Al<sub>5</sub>NiCo (Cm, No. 8) by MACE-MPA-0 (machine-learned potential) => bulk modulus B<sub>0</sub> 114 GPa
BiCaNa (F-43m, No. 216) by PBEsol => min. optical phonon freq. at Γ (imag. as negative) 139.1 1/cm, birefringence (n<sub>e</sub> − n<sub>o</sub>) 0.000
YCaPS (R3m, No. 160) by PET-OMAD-S (machine-learned potential) => bulk modulus B<sub>0</sub> 67 GPa
SnBeLi<sub>2</sub>Se<sub>4</sub> (I-4, No. 82) by HSE12s => theoretical E<sub>g</sub>^dir 2.890 eV
BaSbAsBi (Cm, No. 8) by PET-OMat-S (machine-learned potential) => VRH shear modulus G 8.56 GPa, Hill Young's modulus E<sub>H</sub> 23.08 GPa, highest phonon frequency at q = 0 for the cell used in the calculation 182.2 1/cm, alloy formation enthalpy from the C2/m parent compounds BaAs<sub>2</sub>Bi and BaSb<sub>2</sub>Bi 7.514 meV per atom, ν (Hill average) 0.348, longitudinal wave velocity of the polycrystalline aggregate 2.398 km s⁻¹
Rb<sub>3</sub>CsTeHI (Imm2, No. 44), strained +4.5% in shear between [100] and [010] by PBEsol (remark: without LO-TO splitting) => ω<sub>max</sub>(Γ) 697 1/cm
In<sub>2</sub>Ga<sub>3</sub>N<sub>4</sub>Sb (Imm2, No. 44) by optB88-vdW => DOS near E<sub>F</sub> (about ±0.2 eV) 0.117 states/eV per atom
WRuRhPt (Pmmm), on the lattice of NbRuRhPt by HSE06 => theoretical E<sub>gap</sub> 0.00 eV
1T-silicon ditelluride, under uniaxial strain of +2% in the [11-20] direction by r2SCAN+D3(BJ) (remark: without LO-TO splitting) => ω<sub>max</sub>(Γ) 328 1/cm
dicobalt nitride (Pnnm, No. 58), +2.4% (001) biaxial strain, out-of-plane dimension fixed by HSE06 => theoretical E<sub>gap</sub> 0.00 eV
Sn<sub>3</sub>Ag (R-3m, No. 166) by optB88-vdW => DOS near E<sub>F</sub> (about ±0.2 eV) 0.572 states/eV per atom, mean magnitude of the group velocity on the Fermi surface 9.383 10⁵ m/s
Cd<sub>2</sub>Mg<sub>2</sub>KP<sub>3</sub> (R-3m, No. 166) by HSE06 => theoretical E<sub>g</sub>^dir 1.410 eV, hole eff. mass (directional harmonic avg.) 0.211 m0
K<sub>4</sub>Br<sub>2</sub>IClF<sub>4</sub> (Amm2, No. 38) by r2SCAN+SOC => mean atomic volume 24.4 Å^3/atom
Mo<sub>2</sub>VNb<sub>5</sub> (C2, No. 5) by HSE06 => formation enthalpy -0.06 eV/atom
CrB-type AlHf (Cmcm, No. 63) by PET-OMat-S (machine-learned potential) => formation enthalpy -0.39 eV/atom; vs measured: formation enthalpy -79.79 kJ/mol (direct synthesis calorimetry)
ZnCd<sub>7</sub>Te<sub>8</sub> (P3m1, No. 156) by r²SCAN => D<sub>calc</sub> 5.644 g cm⁻³, mean nearest-neighbour distance 2.803 Å, cell length a 4.589 Å, unit-cell edge length c 30.21 Å, average distance from the Te site to its 4 nearest neighbors 2.818 Å